First-principles data

Crystal, Space group, System, observed, Method, Remark, Result
RhPd₄Zn₅, "P4/mmm, no. 123", "Cd dopant on a Zn site (site 1 of 3), 1/20 substitution", -, r2SCAN+SOC, doubtful: it includes the strain energy of another functional's geometry, substitution energy 0.59 eV
ordered Cd₀.₇₅Zn₀.₂₅Te, "Pm, no. 6", "Bi dopant on a Cd site (site 1 of 3), 1/12 substitution", -, DFT (r2SCAN), -, calculated widest gap near the Fermi level 1.300 eV; calculated gap between filled and empty levels 0.000 eV
Sr₃LaTaAl₃O₁₂, "Amm2, no. 38", "neutral Sr vacancy (site 1 of 2), 40-atom cell, μ_i = μ_i(pure element)", -, rMS-RPBEl, doubtful: it includes the strain energy of another functional's geometry, formation energy 8.31 eV
MgSc₄Ag₂Zn, "R-3m, no. 166", "In dopant on a Mg site, 1/4 substitution", -, MS-PBEl, -, density of states within about 0.4 eV of the Fermi level 0.848 states/eV per atom
HfMo₃Se₂Te₆, "P3m1, no. 156", "Br dopant on a Te site (site 6 of 6), 1/24 substitution", -, optB88-vdW, doubtful: it includes the strain energy of another functional's geometry, substitution energy -1.52 eV
stannite Cu₂HgSnS₄, -, -, -, AM05, doubtful: it includes the strain energy of another functional's geometry, formation energy -0.27 eV per atom
wolframite-type magnesium tungstate, "P2/c, no. 13", "Rh dopant on a W site, 1/8 substitution", "MgWO4 (P2/c): optical gap = 4.17 eV (at an unstated temperature, by ultraviolet–visible spectroscopy, on a sample made by solid-state reaction)", hybrid DFT (HSE06), -, calculated widest gap near the Fermi level 2.119 eV; calculated gap between filled and empty levels 2.119 eV; net spin moment of the cell 3 μB; largest spin moment on one atom 1.163 μB
CaAu₂GaAl, -, "thin film exposing the (100) face, approximately 8 Å thick", -, DFT (r2SCAN), -, work function 3.98 eV
Zr₄CoRu₃Si₄, "P-1, no. 2", -, -, BEEF-vdW, doubtful: it includes the strain energy of another functional's geometry, formation energy -0.84 eV per atom
Zr₃Pt₃Al₂Ga, "Amm2, no. 38", -, -, PET-OMAD-S (machine-learned potential), -, shear modulus (Hill average) 50.31 GPa; Young's modulus (Hill average) 136.0 GPa; highest zone-centre vibration of the computed cell 315.3 cm⁻¹; Poisson's ratio (Hill average) 0.351; longitudinal speed of sound in a polycrystal 4.588 km/s; transverse speed of sound in a polycrystal 2.196 km/s
Nb4GaSb2, I4/mcm, "(101) surface, 4.5 Å film", -, HISS, doubtful: it includes the strain energy of another functional's geometry, surface energy 1.68 J/m²
Hf₅NbAl₂C₄, "P3m1, no. 156", -, -, rSCAN, -, density of states within about 0.4 eV of the Fermi level 0.258 states/eV per atom